compound	symmetry	system	theory	remark	top zone-centre optical mode [cm-1]	experiment
Ag2SbAlSe4	Ama2	-	MACE-MPA-0 (machine-learned potential)	without LO-TO splitting	374	-
AgNiRh2Co2	No. 38	-	SevenNet-0 (machine-learned potential)	without LO-TO splitting	240	-
Al2GaInAu4S8	No. 38	-	PET-OMat-S+D3(BJ) (machine-learned potential)	without LO-TO splitting	443	-
Y3Ni2MnAl3	P-62m	-	SevenNet-0 (machine-learned potential)	without LO-TO splitting	275	-
Ni3Cu2Co2	No. 8	-	SevenNet-l3i5 (machine-learned potential)	without LO-TO splitting	282	-
wurtzite ZnS	P63mc	-3% biaxial strain in the (11-20) plane	DFT (PBEsol)	without LO-TO splitting	359	unstrained ZnS (F-43m): highest zone-centre phonon 277 cm⁻¹ (Raman scattering at room temperature)
In6Sr2Si	No. 164	-	DFT (PBEsol)	without LO-TO splitting	246	-
PdRb2H6	No. 225	-	LDA+SOC	without LO-TO splitting	1973	-